Calculated properties

## Zr2Zn3Ge (Pmm2)
SevenNet-0 (machine-learned potential) results
volume: 18 Å³ per atom

## Sr2Ag3Al (Cm)
PBEsol results
volume: 24 Å³ per atom

## TaNbNi (Ima2)
HSE06 results
volume: 15 Å³ per atom

## SrSiP2 (I-42d)
HISS results
volume: 23 Å³ per atom

## TiPtSi (F-43m)
PBEsol results
volume: 17 Å³ per atom

## ordered Sn0.25Ge0.125Si0.625 (R3m)
HISS results
volume: 23 Å³ per atom

## Pt3Au2 (R-3m)
MACE-MPA-0 (machine-learned potential) results
volume: 17 Å³ per atom

## ZrAlC2 (P4/mmm)
PBEsol results
volume: 11 Å³ per atom

## BaZnO2 (barium zincate) (P3121)
AM05 results
volume: 17 Å³ per atom
lab value: volume 16.84 Å³/atom (diffraction)

## HfTiSi (I4/mmm)
r2SCAN results
volume: 17 Å³ per atom

## VNi5 (C2/m)
MEAM (force field) results
volume: 12 Å³ per atom

## Y3Sc2InN6 (P4/mmm)
r2SCAN results
volume: 13 Å³ per atom

## SrCaLaTaO6 (Cm)
r2SCAN results
volume: 15 Å³ per atom

## CdRh2Al (Fm-3m)
HISS results
volume: 15 Å³ per atom

## Ba2TiNbO6 (Fm-3m)
r2SCAN+D3(BJ)-ATM results
volume: 13 Å³ per atom

## Al3NPSb (Cm)
r2SCAN results
volume: 19 Å³ per atom